First-principles data

PBE gives MnCoNi in P3m1 a mean atomic volume of 11.3 Å^3/atom.

PET-OMat-S (machine-learned potential) predicts that TeMoO6 in Pmm2 (at 12 GPa) has a mean atomic volume of 13.1 Å^3/atom.

EAM (force field) gives Co3Pt2Cu3 in P-4m2 (+1.5% uniaxial strain along [001]) a mean atomic volume of 11.9 Å^3/atom.

PBEsol predicts that rock-salt cadmium selenide has a mean atomic volume of 22.2 Å^3/atom. In experiments on CdSe (P63mc), the volume is 28.05 Å³/atom (diffraction).